{"compound": "B2 GaNi", "lab value": "volume = 12.02 Å³/atom (diffraction)", "method": "DFT (PBE)", "volume [Å³/atom]": 12.4}
{"compound": "rhombohedral KNbO₃", "system": "-1.5% biaxial strain in the (0001) plane", "lab value": "unstrained KNbO3 (P4mm): volume = 12.98 Å³/atom (diffraction)", "method": "DFT (PBE)", "volume [Å³/atom]": 13.0}
{"compound": "beta-AlCo", "system": "at 9 GPa", "method": "EAM (force field)", "volume [Å³/atom]": 10.4}
{"compound": "D022-Ga₃Ti", "space_group": "I4/mmm", "lab value": "volume = 15.67 Å³/atom (diffraction)", "method": "DFT (r2SCAN)", "volume [Å³/atom]": 15.4}
{"compound": "AuCu3-type YSn3", "space_group": "Pm-3m", "method": "DFT (PBEsol)", "volume [Å³/atom]": 25.1}
{"compound": "antifluorite Rb2Se", "space_group": "Fm-3m", "system": "at 2 GPa", "lab value": "Rb2Se (Fm-3m) at ambient pressure: volume = 42.97 Å³/atom (diffraction)", "method": "DFT (PBEsol)", "volume [Å³/atom]": 37.8}
{"compound": "RuSiZr", "space_group": "F4̄3m", "lab value": "RuSiZr (P-62m): volume = 15.78 Å³/atom (diffraction)", "method": "DFT (PBEsol)", "volume [Å³/atom]": 18.0}
{"compound": "KO₃Ta", "space_group": "Pm3̄m", "system": "+1.2% biaxial strain in the (001) plane", "lab value": "unstrained KO3Ta (Pm-3m): volume = 12.69 Å³/atom (298 K, diffraction)", "method": "DFT (PBEsol)", "volume [Å³/atom]": 13.0}
{"compound": "Be₂P₂Pb", "space_group": "P3̄m1", "method": "DFT (r2SCAN)", "volume [Å³/atom]": 17.1}
{"compound": "BN", "space_group": "F-43m", "system": "at 4 GPa", "lab value": "BN (F-43m) at ambient pressure: volume = 5.91 Å³/atom (diffraction)", "method": "WC", "volume [Å³/atom]": 5.9}
{"compound": "2H-Si", "system": "+1.5% biaxial strain in the (10-10) plane", "lab value": "unstrained Si (Fd-3m): volume = 20.02 Å³/atom (diffraction)", "method": "modified Tersoff (force field)", "volume [Å³/atom]": 20.5}
{"compound": "Al₄NP₃", "space_group": "R3m", "method": "PET-MAD-S 1.6 (machine-learned potential)", "volume [Å³/atom]": 17.8}
{"compound": "MgSe₂TeZn₂", "space_group": "P3m1", "method": "DFT (PBEsol)", "volume [Å³/atom]": 25.6}
{"compound": "SrSi", "space_group": "Cmcm", "lab value": "volume = 27.64 Å³/atom (diffraction)", "method": "DFT (PBEsol)", "volume [Å³/atom]": 26.8}
{"compound": "matlockite-type BaFI", "space_group": "P4/nmm", "lab value": "volume = 28.74 Å³/atom (diffraction)", "method": "DFT (PBEsol)", "volume [Å³/atom]": 28.0}
{"compound": "MgZnO2", "space_group": "R3m", "system": "+1.5% uniaxial strain along [11-20]", "method": "rigid-ion Morse (force field)", "volume [Å³/atom]": 11.9}
{"compound": "Ni2RuAl3", "space_group": "P-3m1", "method": "DFT (PBEsol)", "volume [Å³/atom]": 12.3}
{"compound": "LiHgAs", "space_group": "F-43m", "method": "PET-OMat-S (machine-learned potential)", "volume [Å³/atom]": 21.8}
{"compound": "cubic SiSr₂", "space_group": "Fm3̄m", "lab value": "SiSr2 (Pnma): volume = 33.35 Å³/atom (diffraction)", "method": "DFT (PBEsol)", "volume [Å³/atom]": 35.7}
{"compound": "L12 Pt3Zn", "space_group": "Pm-3m", "lab value": "volume = 14.75 Å³/atom (diffraction)", "method": "PET-OMAD-S (machine-learned potential)", "volume [Å³/atom]": 14.5}
{"compound": "rock salt AgI", "lab value": "AgI (P6mm): volume = 34.45 Å³/atom (diffraction)", "method": "MACE-MPA-0 (machine-learned potential)", "volume [Å³/atom]": 29.3}
{"compound": "AlB2-type B₂Y", "system": "-3.6% biaxial strain in the (0001) plane", "lab value": "unstrained B2Y (P6/mmm): volume = 12.12 Å³/atom (diffraction)", "method": "WC", "volume [Å³/atom]": 11.2}
{"compound": "Ti2CSn MAX phase", "space_group": "P63/mmc", "method": "PET-MAD-S 1.6 (machine-learned potential)", "volume [Å³/atom]": 15.0}
{"compound": "CN₂NbZr₂", "space_group": "P3m1", "method": "DFT (r2SCAN)", "volume [Å³/atom]": 11.9}